Simulation summary

| formula | symmetry | system | theory | remark | total magnetic moment per atom [Bohr magnetons per atom] | expt. |
|---|---|---|---|---|---|---|
| wüstite (iron monoxide) | - | -1% isotropic strain within the (001) plane | DFT (PBE) | - | 2.0 | - |
| cubic dipotassium hexabromoosmate | - | uniaxially strained by -1% along [001] | RPBE | - | 0.2 | - |
| LaCrGe2 | Cmcm | +1.12% shear strain between [100] and [001] | DFT (PBEsol) | - | 0.8 | - |
| CaCu3Os4O12 | #204 | - | SCAN | - | 0.4 | - |
| CoAg | #123 | - | WC | - | 0.9 | - |
| AgNi3F7 | #74 | - | PBE+U | - | 0.0 | - |
| Bi2AlFeO6 | #146 | lattice fixed to that of Bi2RuFeO6 | DFT (PBEsol) | - | 0.5 | - |
| PbSrRu2O6 | #44 | lattice fixed to that of BaSrRu2O6 | revPBE | - | 0.4 | - |
| monostrontium ruthenate (SrRuO3) | #74 | +1.5% isotropic strain within the (001) plane | r2SCAN meta-GGA | - | 0.4 | unstrained SrRuO3 (orthorhombic perovskite, Pnma): saturation moment per atom = 0.28 μB |
| Fe6PtAu | P4/mmm | +0.75% uniaxial strain along [110] | DFT (PBEsol) | - | 2.0 | - |
| Heusler MnFe2Al | - | - | DFT (PBEsol) | not the ground state | 0.5 | saturation moment per atom = 0.3425 μB (2 K, spontaneous magnetization) |
| Co3Ni3Sb2 | #99 | uniaxially strained by -0.5% along [100] | DFT (PBEsol) | - | 0.2 | - |
| AgCrSe2 | R3m | spins alternating (10-10) planes | DFT-LDA | - | 0.0 | AgCrSe2 (hexagonal delafossite-type, polar R3m): saturation moment per atom = 0.7 μB (single crystal, in a saturating field, pulsed-field magnetization) |
| Fe3CoPd2 | #156 | - | BLYP | - | 1.7 | - |
| rutile molybdenum(IV) oxide | - | P21/c starting geometry | DFT (PBE) | - | 0.7 | - |
| BaMg2V2O8 | R-3 | - | PBE+U | - | 0.0 | - |